Compound & Space group & Functional & Result & experiment \\
\hline
triclinic AuCl$_{7}$PbSn & P1 & PET-MAD-S 1.6 (machine-learned potential) & lowest optical-branch frequency at the BZ center (negative for an imaginary mode) 32.47 cm^-1 & - \\
cubic AgGaMgRh & F$\bar{4}$3m & DFT (LDA) & V/N 14.6 Å^3/atom & - \\
trigonal LaNi$_{2}$Sb$_{2}$Sr & P$\bar{3}$m1 & DFT-r2SCAN & formation energy -0.86 eV/atom & - \\
CrB-type strontium monosilicide & Cmcm & optB88-vdW & V/N 27.7 Å^3/atom & volume 27.64 Å³/atom (diffraction) \\